With a symmetry test for piezoelectricity, we obtain for rhombohedral Na₄Nb₃SbO₁₂ [R-3] a magnitude of d33 along [001] of 0.0 pC/N, a maximum electromechanical coupling coefficient k_t² of 0.0 %, a highest longitudinal piezoelectric charge constant of 0.0 pC/N, a maximum longitudinal piezoelectric stress coefficient of 0.00 C/m2, a largest transverse piezoelectric stress coefficient e31,f of a film clamped in plane of 0.00 C/m2 and a largest g33 over all crystal orientations of 0 mV m/N. With r2SCAN+rVV10, we obtain for tetragonal ordered Cs₀.₅Rb₀.₅CdF₃ [P4/mmm] (remark: without LO-TO splitting) an ω_max(Γ) of 452 cm⁻¹. Calculations on orthorhombic tantala [Cmmm] with r2SCAN+rVV10 yield a lowest optic-mode frequency ω_opt,min of -30 cm⁻¹ and an ω_max(Γ) with LO–TO splitting of 1016 cm⁻¹. Calculations on CrTh2N3 [Immm] with DFT-r2SCAN yield a largest site-resolved magnetic moment of 2.22 μ_B, a spontaneous magnetization of 0.00 T, an absolute value of the spin polarization at EF of 0.0 % and an energy gain of the FM state over the most stable alternative spin configuration of -269 meV per magnetic atom. With r2SCAN+rVV10, we obtain for Y3InC [Pm-3m] a net magnetization of 0.00 Bohr magnetons per atom. With DFT-r2SCAN, we obtain for tetragonal CaGa₄ [I4/mmm] a net magnetization of 0.00 Bohr magnetons per atom. Calculations on rhombohedral ordered K₀.₅Na₀.₅H [R-3m] with DFT-r2SCAN yield a cell volume per atom of 17.8 Å3/atom. Calculations on rhombohedral cesium lead trifluoride [R3c] with r2SCAN+rVV10 yield a lowest optical phonon frequency ω_opt(Γ) of 64 cm⁻¹, an ω_max(Γ) with LO–TO splitting of 417 cm⁻¹ and an average frequency of the IR-active modes of 127 cm⁻¹. Calculations on ThGa2C2 [P-3m1] with vdW-DF3-opt2 yield a cell volume per atom of 14.1 Å3/atom. Calculations on orthorhombic Ag₂PbBr₄ [Cccm] (without spin polarization) with DFT-r2SCAN yield a crystal density of 5.91 g/cm^3. Calculations on trigonal antimony triselenide [P-3m1] with HSE06+D3 yield a net magnetization of 0.00 Bohr magnetons per atom. With DFT-PBEsol, we obtain for rhombohedral Ba₂Cu₂Se [R-3m] a logarithmically averaged phonon energy ħω_log of 10.0 meV and a λ⟨ω²⟩ of 37 meV². Calculations on wulfenite (PbMoO4) [I41/a] with DFT-r2SCAN yield a cell volume per atom of 15.0 Å3/atom. In the lab, it shows a volume of 14.88 Å³/atom (diffraction). With DFT-r2SCAN, we obtain for orthorhombic PdSn₄ [Ccce] a crystal density of 8.00 g/cm^3, an energy above the convex hull of competing phases of 55 meV per atom, an atomisation energy per atom of 3.58 eV per atom and an electronic density of states at the Fermi level N(EF) of 0.32 per eV per atom. Calculations on Mg3BN3 [P-6m2] with r2SCAN, of the electrons alone yield an optical birefringence of 0.223 and an optical refractive index of 1.958. Calculations on rhombohedral Ca₃Sn₄Te₇ [R3] with r2SCAN+rVV10 yield a DOS effective mass of electrons mde of 1.61 m_0, a minimum directional electron effective mass of 0.26 m_0, an effective electron mass mn* in the direction of largest mass of 0.43 m_0, an energy separation to the next conduction band at the CBM of 0.23 eV, a hole DOS mass of 0.65 m_0 and a hole effective mass in the lightest direction of 0.27 m_0. With DFT-r2SCAN, we obtain for Na2Sr2TeS4 [C2/m] a cell volume per atom of 26.6 Å3/atom. Calculations on rhombohedral Cs₃Tl₃As₂ [R-3m] with r2SCAN+rVV10 yield a cell volume per atom of 36.8 Å3/atom. Calculations on hexagonal Li₃YAg₂ [P6/mmm] (element: Y) with PET-MAD, harmonic, on a structure that the potential relaxed and DFT didn't yield a wavenumber of the lowest-lying q = 0 optical phonon computed with an ML potential (negative for an unstable mode) of -63 cm⁻¹, a ML-potential frequency of the top Gamma-point phonon excluding the LO shift of 494 cm⁻¹, a lowest phonon frequency at cell-doubling wavevectors from a machine-learning potential (negative if imaginary) of -66 cm⁻¹, a MLIP minimum phonon frequency ω_min (negative if imaginary, otherwise 0) of -66 cm⁻¹ and a highest phonon frequency from a machine-learned interatomic potential of 494 cm⁻¹. Calculations on tetragonal Rb₂KScF₆ (ion: Cr3+, site: Sc) with NEVPT2 yield an energy of the ⁴T2 crystal-field band of trivalent chromium of 2.00 eV and a Cr³⁺ ⁴T1(F) band energy of 3.03 eV. Calculations on full-Heusler LuPd₂Pb with DFT-r2SCAN yield a crystal density of 12.72 g/cm^3, an energy above the convex hull of competing phases of 13 meV per atom, an atomisation energy per atom of 4.54 eV per atom and an electronic density of states at the Fermi level N(EF) of 0.42 per eV per atom. With DFT-r2SCAN, we obtain for tetragonal Sc₂AlSi₂ [P4/mbm] an E_f of -0.74 eV per atom. With DFT-HSE06, we obtain for tetragonal LiYCl₄ [I4₁/a] a calculated Eg^dir of 5.99 eV. With DFT-r2SCAN, we obtain for tetragonal KPtZn [P4/nmm] a crystal density of 6.81 g/cm^3, an energy above the convex hull of competing phases of 138 meV per atom, an atomisation energy per atom of 2.95 eV per atom and an electronic density of states at the Fermi level N(EF) of 0.24 per eV per atom.